monoclinic TaSc₂N₃ (space group No. 12) was studied in DFT (r2SCAN), where its computed band gap equals 0.00 eV.
Within hybrid DFT (HSE06), rhombohedral InZn₂RbO₄ (space group No. 166) is found to have a computed band gap of 2.99 eV.
pyrite-type nickel disulfide was studied in hybrid DFT (HSE06), where its computed band gap equals 2.25 eV. As measured, it has a band gap of 0.3 eV (vaesite, 300 K, approximate value).
tetragonal Al₂MgSiN₄ (space group No. 121) was studied in r²SCANh, where its computed band gap equals 4.52 eV.
Within DFT (r2SCAN), orthorhombic ZnBaClF₃ (space group No. 36) is found to have a computed band gap of 5.06 eV.
Within DFT (r2SCAN), monoclinic Hg₂As₃P (space group No. 5) is found to have a computed band gap of 0.36 eV.
monoclinic In₄ZnMgGe₂N₈ (space group No. 6) was studied in r²SCANh, where its computed band gap equals 1.85 eV.
Within hybrid DFT (HSE06), rhombohedral In₄MgP₄Te (space group No. 160) is found to have a computed band gap of 1.21 eV.
rhombohedral V₂B₂C (space group No. 166) was studied in DFT-PBEsol, where its computed band gap equals 0.00 eV.
orthorhombic Au₂BeCdCs₂Te₄ (space group No. 21) was studied in r²SCANh, where its computed band gap equals 2.60 eV.
orthorhombic Ga₆LiSi (space group No. 74) was studied in hybrid DFT (HSE06), where its computed band gap equals 0.89 eV.
Within B3LYP, ramsdellite titanium dioxide (space group No. 62) is found to have a computed band gap of 4.38 eV. Measurements on TiO2 (anatase, I41/amd) find a band gap of 3.28 eV (commercial powder, 9 m2/g).
M'-yttrium tantalate (space group No. 13) was studied in PBE0, where its computed band gap equals 6.53 eV. In the lab, it shows an optical gap of 5.1 eV (at an unstated temperature, from absorption and luminescence, on a powder).
Within hybrid DFT (HSE06), monoclinic NbTa₃Al₄Na₈O₂₀ (space group No. 11) is found to have a computed band gap of 3.77 eV.
rhombohedral GaZnAsS (space group No. 160) was studied in hybrid DFT (HSE06), where its computed band gap equals 1.93 eV.
rhombohedral CdPb₂GeTe₄ (space group No. 166) was studied in hybrid DFT (HSE06), where its computed band gap equals 0.67 eV.
Within r²SCAN+rVV10, monoclinic RuAsSe (space group No. 14) is found to have a computed band gap of 0.73 eV.
Cs2InAsTe (space group Ima2) was studied in r²SCAN+rVV10, where its computed band gap equals 1.65 eV.
Within hybrid DFT (HSE06), orthorhombic MnZnO₂ (space group No. 31) is found to have a computed band gap of 1.78 eV.
monoclinic Mn₂Zn₂GeO₈ (space group No. 12) was studied in hybrid DFT (HSE06), where its computed band gap equals 3.06 eV.
Within hybrid DFT (HSE06), clinopyroxene zinc metasilicate (space group No. 15) is found to have a computed band gap of 5.55 eV.
rhombohedral AlInO₃ (space group No. 148) was studied in hybrid DFT (HSE06), where its computed band gap equals 4.40 eV.
Within hybrid DFT (HSE06), Ca5Pb3Zr8O24 (space group Pmc21) is found to have a computed band gap of 4.45 eV.
Within r²SCAN+rVV10, tetragonal BaGe₂Te₅ (space group No. 121) is found to have a computed band gap of 1.23 eV.
tetragonal thallium indium diselenide was studied in DD-r²SCANH with spin-orbit coupling, where its computed band gap equals 1.21 eV. Experimentally, TlInSe2 (I4/mcm) has a band gap of 1.22 eV (single crystal, 300 K, indirect).
Within r²SCANh, K2AgAuS2 (space group C2/m) is found to have a computed band gap of 3.30 eV.
Sr4Mg8In3Ga3Al2N16 (space group Pm) was studied in hybrid DFT (HSE06), where its computed band gap equals 2.58 eV.
NiAs-type PtSb (space group No. 194) was studied in DFT (r2SCAN), where its computed band gap equals 0.00 eV. Measurements on it find a band gap of 0 eV (B8_1, a metal, no gap).
LiAlW4Si7N16 (space group R3m) was studied in DFT (r2SCAN), where its computed band gap equals 1.98 eV.
trigonal AgGeS (space group No. 164) was studied in HSEsol, where its computed band gap equals 0.00 eV.
Within hybrid DFT (HSE06), trigonal In₂HgSe₂ (space group No. 164) is found to have a computed band gap of 1.07 eV.
Within hybrid DFT (HSE06), CsB2As4 (space group I222) is found to have a computed band gap of 1.38 eV.